Calculated properties

- MgNiRuIn in F$\bar{4}$3m, No. 216: DFT (r2SCAN) atomic volume 15.0 Å3/atom
- La3Pt2Zn2Si4 in Immm: DFT (r2SCAN) atomic volume 20.6 Å3/atom
- Cr3B4 in Immm: DFT (r2SCAN) atomic volume 8.2 Å3/atom [measured: volume 8.20 Å³/atom (diffraction)]
- monoclinic ThI3Cl in No. 12: r2SCAN+rVV10 atomic volume 42.0 Å3/atom
- Cu3(PO4)2 in R3: DFT (r2SCAN) atomic volume 11.8 Å3/atom [measured: Cu3(PO4)2 (P-1): volume 10.82 Å³/atom (diffraction)]
- Zr$_4$Cu in I4/m, No. 87: DFT (r2SCAN) atomic volume 20.8 Å3/atom
- Ag$_6$(PF$_6$)F$_6$ in R$\bar{3}$, No. 148: DFT (r2SCAN) atomic volume 15.3 Å3/atom
- Sr2CaPt7B2 in R-3m: DFT (r2SCAN) atomic volume 17.1 Å3/atom
- Mn$_2$Ni$_5$Si in Pbam, No. 55: DFT (r2SCAN) atomic volume 11.3 Å3/atom
- monoclinic NaRaBO3 in No. 12: DFT (r2SCAN) atomic volume 14.2 Å3/atom
- CoMn3N4 in I-42m: DFT (r2SCAN) atomic volume 10.9 Å3/atom
- Mg$_2$NiSi$_2$ in C2/m, No. 12: DFT (r2SCAN) atomic volume 15.8 Å3/atom
- Hf$_2$V$_3$Ge in P6$_3$/mmc, No. 194: DFT (r2SCAN) atomic volume 16.8 Å3/atom
- La$_5$Sb$_3$Br in P6$_3$/mcm, No. 193: r2SCAN+rVV10 atomic volume 30.2 Å3/atom
- RbTiSe$_3$ in P$\bar{1}$, No. 2: r2SCAN+rVV10 atomic volume 29.1 Å3/atom
- La$_2$Ga$_3$Al$_5$ in P$\bar{4}$m2, No. 115: DFT (r2SCAN) atomic volume 20.7 Å3/atom